Calculated properties

DFT (PBEsol) run on BiSb3Se2Te4, 2D form, +1% uniaxial strain along a shortest lattice vector finished: ionization potential = 5.12 eV
SevenNet-l3i5 (machine-learned potential) run on AlLa2O6Sc (No. 123) finished: volume = 12.2 Å³ per atom
PET-MAD-S 1.6 (machine-learned potential) run on CdHgS2 (No. 156) finished: volume = 25.8 Å³ per atom
DFT (PBE) run on GeN2OSi (No. 8), -0.8% biaxial strain in the (100) plane finished: lattice constant a = 5.709 Å, lattice constant b = 9.126 Å, lattice constant c = 5.010 Å, density = 3.683 g/cm³, mean distance to the nearest neighbour = 1.727 Å, longest distance from Ge to its first shell of neighbours = 1.855 Å
GLLB-SC run on O6SiSnZn2 (No. 146) finished: calculated smallest direct gap = 4.605 eV
DFT (PBEsol) run on NaLaPb2O6 (P4/mmm) finished: density = 7.471 g/cm³, mean distance to the nearest neighbour = 2.275 Å, lattice constant a = 4.160 Å, lattice constant c = 8.636 Å, mean distance from the Pb site to its 6 nearest neighbours = 2.140 Å
r2SCAN meta-GGA run on CoPd3 (No. 194) finished: density of states within about 0.2 eV of the Fermi level = 1.062 states/eV per atom, spin polarisation near the Fermi level = -74.65 %, largest spin moment on one atom = 2.300 μB [experiment: CoPd3 (alloy, Fm-3m): ordered moment = 2 μB (for Co, neutron diffuse scattering)]
DFT (PBEsol) run on Ge-IV, -3% biaxial strain in the (111) plane finished: lattice constant a = 6.864 Å, density = 5.978 g/cm³, mean distance to the nearest neighbour = 2.449 Å, shortest distance from Ge to its first shell of neighbours = 2.446 Å, longest distance from Ge to its first shell of neighbours = 2.480 Å, strain normal to the (111) plane = 2.206 % [experiment: Ge (BC8, Ia-3): a = 6.932 Å (298 K, metastable, recovered from high pressure, powder X-ray diffraction); Ge (δ, cubic, Ia-3): density = 5846 kg/m³, or 5.846 g/cm³ (metastable, decompressed from high pressure)]
WC run on HgMgSeTe (No. 160), -4.5% uniaxial strain along [1-100] (remark: doubtful: the gap is so narrow that the bands may be crossed or inverted) finished: calculated band gap = 0.02 eV
PET-OMat-S (machine-learned potential) run on Si3CSn2 (P3m1) finished: lowest optical phonon at the zone centre (negative if imaginary) = 52.75 cm⁻¹
DFT (PBE) run on As2AuBa2Pt (No. 187), +1.5% biaxial strain in the (11-20) plane, other dimensions held (remark: doubtful) finished: energy relative to the unstrained cell = 4.601 meV/atom
DFT (PBE) run on Bi2GeTe4, 2D form, -0.5% biaxial strain in its plane (remark: doubtful) finished: ionization potential = 4.59 eV
DFT (PBE) run on I2NaO8Rb (No. 166) (remark: doubtful) finished: hole mass (harmonic mean over directions) = 4.063 m_e
HSE06 hybrid DFT run on SeTaTe, 2D form finished: calculated band gap = 0.00 eV
PW91 run on Ag2Ni3Sn2 (C2/m), -3.6% biaxial strain in the (001) plane, other dimensions held finished: calculated band gap = 0.00 eV
MACE-MPA-0 (machine-learned potential) run on rock-salt CTa (No. 225) finished: formation energy = -0.64 eV per atom [experiment: formation enthalpy = -146.5 kJ/mol (298 K)]
MEAM (force field) run on Fe4MnNi11 (No. 8) finished: shear modulus (Hill average) = 80.09 GPa, Young's modulus (Hill average) = 208.9 GPa, Poisson's ratio (Hill average) = 0.304, longitudinal speed of sound in a polycrystal = 5.801 km/s, transverse speed of sound in a polycrystal = 3.076 km/s, elastic Debye temperature = 455.7 K
SevenNet-l3i5 (machine-learned potential) run on AlGaNa2O4 (No. 12) finished: bulk modulus = 130 GPa
DFT (PBE) run on Mo2S3Se, 2D form, -0.75% uniaxial strain along a shortest lattice vector (remark: doubtful) finished: electron affinity = 3.90 eV
WC run on Na2H2OS (Pm), +0.8% uniaxial strain along [001] finished: calculated smallest direct gap = 3.282 eV
rev-vdW-DF2 run on BiGaGe3Te6 (No. 160), +1.2% biaxial strain in the (0001) plane finished: volume = 29.1 Å³ per atom
DFT-LDA run on FeGeMn (No. 194), +0.5% biaxial strain in the (0001) plane finished: volume = 11.5 Å³ per atom
PET-OMat-S (machine-learned potential) run on CdHgS5Zn3 (No. 160), +1.6% biaxial strain in the (0001) plane, other dimensions held finished: energy relative to the unstrained cell = 4.745 meV/atom, mean in-plane stress, positive in tension = 2.015 GPa
DFT (PBEsol) run on O2Ti (No. 154), +2.4% biaxial strain in the (11-20) plane finished: lowest optical phonon at the zone centre (negative if imaginary) = 50.47 cm⁻¹, mean electronic relative permittivity = 3.684, long-wavelength refractive index (mean over directions) = 1.919 [experiment: unstrained O2Ti (phase not stated): refractive index = 2.5 (white pigment); unstrained O2Ti (rutile, P42/mnm): electronic permittivity = 7.37 (weighted mean over directions)]
AM05 run on MgSe2Te2Zn3 (No. 156), +0.8% biaxial strain in the (0001) plane finished: calculated band gap = 0.83 eV
DFT (PBEsol) run on TaMoN2 (P-3m1) finished: volume = 10.2 Å³ per atom
WC run on CoCuPd (No. 164), -1.5% biaxial strain in the (0001) plane finished: net magnetic moment = 0.63 μB per atom
DFT (PBEsol) run on Mg2O5Zn3 (No. 44), +3.6% biaxial strain in the (010) plane finished: lattice constant a = 3.349 Å, lattice constant b = 15.62 Å, lattice constant c = 4.723 Å, density = 4.366 g/cm³, mean distance to the nearest neighbour = 1.991 Å, shortest distance from Zn to its first shell of neighbours = 1.985 Å
DFT-LDA run on BrClN2Ti2 (No. 25), -1.5% biaxial strain in the (001) plane finished: volume = 16.2 Å³ per atom
DFT-LDA run on NiPt (No. 221) (remark: doubtful: it includes the strain energy of another functional's geometry) finished: formation energy = 0.04 eV per atom [experiment: NiPt (P4/mmm): formation enthalpy = -19 kJ/mol (298 K, calorimetry)]
DFT (PBE) run on Bi3S3SbTe3, 2D form, -1% biaxial strain in its plane (remark: doubtful) finished: electron affinity = 4.73 eV
DFT-LDA run on InS, 2D form, -1.5% uniaxial strain in its plane, at right angles to a shortest lattice vector (remark: doubtful) finished: hole mass (harmonic mean over directions) = 4.107 m_e